First-principles data

DD-RSH-CAM run on TiNBr (space group R-3m, no. 166), -3% uniaxial strain along [11-20], other dimensions held finished: calculated lowest direct bandgap = 2.650 eV
hybrid DFT (HSE06) run on calcium tungsten oxide CaWO4 (space group I4_1/a, no. 88), +3% uniaxial strain along [001], other dimensions held finished: calculated lowest direct bandgap = 5.848 eV, strain energy = 4.129 meV/atom, applied uniaxial stress (σ > 0 for tension) = 3.223 GPa
hybrid DFT (HSE06) run on cesium gold bromide Cs3Au2Br (space group P4/mmm, no. 123) finished: calculated lowest direct bandgap = 2.595 eV
hybrid DFT (HSE06) run on sodium indium gallium chloride NaIn2GaCl4 (space group P2/m, no. 10) finished: calculated lowest direct bandgap = 1.988 eV
SCAN+rVV10 run on LaBiO2Te (space group I4mm, no. 107), on the lattice of LaYO2Te finished: calculated lowest direct bandgap = 1.590 eV
GW (G0W0@HSE06) run on monoclinic ZrO2 finished: calculated lowest direct bandgap = 5.707 eV [observed: smallest direct gap = 5.3 eV (monoclinic, electron energy loss spectroscopy)]
rMGGAC run on indium aluminum phosphide In2AlP3 (space group P3m1, no. 156) finished: calculated lowest direct bandgap = 2.474 eV
hybrid DFT (HSE06) run on NaBiSSe (space group R3m, no. 160) finished: calculated lowest direct bandgap = 2.077 eV